TiS (P63/mmc): calculated and measured properties

Volume. Calculations give 14.7 Å³/atom with r2SCAN+rVV10, 13.94 Å³/atom with N12, 14.86 Å³/atom with PBE, 14.46 Å³/atom with HSE03, 14.48 Å³/atom with vdW-DF3-opt1, 13.94 Å³/atom with LDA, 14.24 Å³/atom with AM05+SOC, 14.83 Å³/atom with r²SCAN, 14.75 Å³/atom with mBEEF, 14.94 Å³/atom with BEEF-vdW, 14.41 Å³/atom with HSE06, 14.27 Å³/atom with PBEsol, 14.59 Å³/atom with OFR2 and 14.22 Å³/atom with AM05. Measurements give 15.18 Å³/atom (diffraction).